Cu3SiTe4 in I-42m, tetragonal; r2SCAN+rVV10; density 5.99 g/cm³; ΔE vs. competing phases -9 meV/atom; energy of cohesion 3.52 eV atom⁻¹; N(E_F) 0.48 per eV per atom
Si in P41212, tetragonal; r2SCAN+rVV10; V/N 20 A^3/atom; vs experiment: Si (Fd-3m): volume 20.02 Å³/atom (diffraction)
AsAuNa2 in Cmcm, orthorhombic; DFT (r2SCAN); ε_∞ (r2SCAN) 13.19
K2MgTe2 in Ibam, orthorhombic; r2SCAN+rVV10; enthalpy of formation -1.2 eV atom⁻¹